Calculated properties

formula, space group, case, method, average volume per atom [Å³ per atom], experimental value
Cu₂Al₂Te₃Se, "C2, #5", -, DFT (LDA), 25, -
RbNaZnS₂, "C2/c, #15", -, DFT-PBEsol, 25, -
hexagonal La2O3, P-3m1, +0.75% uniaxial strain along [1-100], r2SCAN+SOC, 16, unstrained La2O3 (Ia-3): volume 18.62 Å³/atom (diffraction)
Cd₃N, "P6̄m2, #187", -, DFT-PBEsol, 17, -